{"formula": "LaHfRh", "sg": "I4/mmm", "case": "spin-orbit: if heavy", "xc": "Ziman's formula (on r²SCAN's electron-phonon coupling, with PBEsol's spin-orbit correction)", "d ln ρ_e-ph/dT at T = 300 K (r2SCAN, SOC-corrected where applicable) [% per K]": 0.342}
{"formula": "Ni3AlO6", "sg": "#164", "xc": "DFT (r2SCAN)", "ratio of the second-largest to the largest principal plasma energy": 1, "flat-surface solar absorptance [%]": 74, "T_vis (daylight, 10 nm thick film) [%]": 55, "plasmonic quality factor −ε_1/ε_2 at 633 nm": 0.00, "power reflection coefficient at 633 nm [%]": 25, "reflectance difference between polarizations at 633 nm [points]": 7}
{"formula": "GaAl2P3", "sg": "#9", "xc": "DD-RSH-CAM with spin-orbit coupling", "calculated band gap [eV]": 2.41}
{"formula": "TiSn2O6", "sg": "#136", "xc": "hybrid DFT (HSE06)", "calculated band gap [eV]": 3.58}
{"formula": "K3SmO3", "sg": "#74", "xc": "full matrix elements in PBEsol, on HSE06's bands", "electron mobility μ_e (full matrix elements) [cm2/V·s]": 32}
{"formula": "YMoN2", "sg": "#2", "xc": "DFT (r2SCAN)", "formation enthalpy [eV per atom]": -1.17}
{"formula": "stannite CuZn2GaSe4", "sg": "#121", "xc": "phonons at Γ and the response to a field (r²SCAN)", "low-frequency dielectric constant used as input to AMSET": 10.4, "effective POP energy [meV]": 30}
{"formula": "Y3Th2", "sg": "#166", "xc": "DFT (r2SCAN)", "hyperbolic bandwidth [eV]": 0.00, "chroma C*": 2, "lightness L*": 87, "CIE a*": -2, "CIELAB b*": 0.0, "minimum plasma frequency over polarization directions [eV]": 3.63}
{"formula": "ordered Ga0.875Al0.125As", "sg": "#216", "xc": "DFT (r2SCAN)", "magnetic moment per atom [μ_B/atom]": 0.00}
{"formula": "PbBi2Te4", "sg": "#166", "xc": "HSE06+D3", "volume per atom [Å³ per atom]": 32.5}
{"formula": "double perovskite LiLa2MoO6", "xc": "r²SCAN+U", "theoretical density [g/cc]": 6.27, "decomposition energy ΔE_d (compound minus competing phases) [meV atom⁻¹]": -1}
{"formula": "Mg2ZnTe3", "sg": "#9", "xc": "derived from first-order quasi-harmonic phonons in HSE06 (with r²SCAN's k-mesh correction)", "HSE06 mismatch in average coefficient of linear thermal expansion at 300 K against a target of 17 × 10⁻⁶/K [10⁻⁶/K]": 10.37}
{"formula": "calcium titanium oxide(10-14)", "sg": "#167", "xc": "DFT (r2SCAN)", "ionization potential [eV]": 6.73}
{"formula": "Nb4CN3", "sg": "#166", "xc": "DFT (r2SCAN)", "magnetic moment per atom [μ_B/atom]": 0.00}
{"formula": "Mg5FeRh6", "sg": "#123", "xc": "DFT (r2SCAN)", "magnetic moment per atom [μ_B/atom]": 0.38}
{"formula": "Mn3Sn(PO4)4", "sg": "#6", "xc": "r²SCAN+U", "volume per atom [Å³ per atom]": 12.0}
{"formula": "Bi2O2Se", "sg": "I4/mmm", "xc": "r²SCAN with independent particles and HSE06's gap, at long wavelengths", "IPA birefringence Δn(0) in the static limit": 0.323, "long-wavelength refractive index (IPA)": 3.18}
{"formula": "NaCd4P3", "sg": "#166", "xc": "r²SCAN+rVV10", "calculated band gap [eV]": 0.35, "expt.": "NaCd4P3 (R-3m): band gap 1.0 eV (nanostructure, diffuse reflectance)"}
{"formula": "Zr2GeAsTe2", "sg": "#115", "xc": "r²SCAN+rVV10", "volume per atom [Å³ per atom]": 23.8}
{"formula": "Sc3Sb2Se", "sg": "Immm", "xc": "DFT (PBEsol)", "bulk elastic modulus [GPa]": 77}
{"formula": "Sr2Zn5Al5", "sg": "#47", "xc": "anisotropic Eliashberg theory in r²SCAN", "anisotropic Eliashberg T_c (r2SCAN, with any spin-orbit correction) [K]": 0.5}
{"formula": "ScCoAl", "sg": "#63", "xc": "DFT (r2SCAN)", "magnetic moment per atom [μ_B/atom]": 0.00}
{"formula": "Lu3B5O12", "sg": "#53", "xc": "r²SCAN, averaged at 300 K, over all directions", "mean hole effective mass m_h* [mₑ]": 7.41}
{"formula": "Cu4Mg2V6O21", "sg": "#1", "xc": "r²SCAN+U", "frequency of the lowest-lying optic mode at the zone centre [1/cm]": 33}